Calculations on germanium substituting for arsenic (site 1 of 2) in Al3PAs2 [P63mc] (substitution level 1/16) with DFT-HSE06 yield a calculated largest gap near EF of 1.734 eV and a calculated energy of the lowest unoccupied state relative to the highest occupied state of 0.000 eV.

Calculations on neutral interstitial zinc in ordered ZnS0.25Se0.75 [P-43m] (supercell of 32 atoms) with r2SCAN+D4 yield a calculated largest gap near EF of 1.380 eV and a calculated energy of the lowest unoccupied state relative to the highest occupied state of 0.024 eV.

With r2SCANh+SOC, we obtain for scheelite-type lutetium orthovanadate a calculated largest gap near EF of 3.909 eV and a calculated energy of the lowest unoccupied state relative to the highest occupied state of 3.909 eV. When LuVO4 (I41/amd) is measured, the band gap is 3.76 eV (optical absorption).

Calculations on neutral lithium on the iron site in lithium actinium iron oxide LiAc2FeO6 [Fm-3m] (supercell of 40 atoms) with HISS (remark: not the ground state; doubtful) yield a calculated largest gap near EF of 1.179 eV.

Calculations on neutral tungsten on the molybdenum site (site 1 of 2) in a sheet of ordered W0.6Mo0.4S2 (supercell of 30 atoms) with HSE12s yield a calculated largest gap near EF of 2.180 eV and a calculated energy of the lowest unoccupied state relative to the highest occupied state of 2.180 eV.

With DD-PBE0, we obtain for Te substituting for Se (site 1 of 4) in Zn3SSe2 [Cm] (1 in 12) a calculated largest gap near EF of 2.574 eV and a calculated energy of the lowest unoccupied state relative to the highest occupied state of 2.574 eV.

With DFT-HSE06, we obtain for neutral hydrogen at an interstitial site in alpha-niobium dioxide [I41/a] (supercell of 48 atoms) (remark: doubtful: the run may have ended in a false, metastable or unconverged electronic or spin state) a calculated largest gap near EF of 0.870 eV and a calculated energy of the lowest unoccupied state relative to the highest occupied state of 0.000 eV. Measurements on undoped NbO2 (I41/a) find a band gap of 0.88 eV.

Calculations on S substituting for O in Ba2LaTaO6 [R-3] (1 in 18) with DD-PBE0 yield a calculated largest gap near EF of 4.595 eV and a calculated energy of the lowest unoccupied state relative to the highest occupied state of 4.595 eV.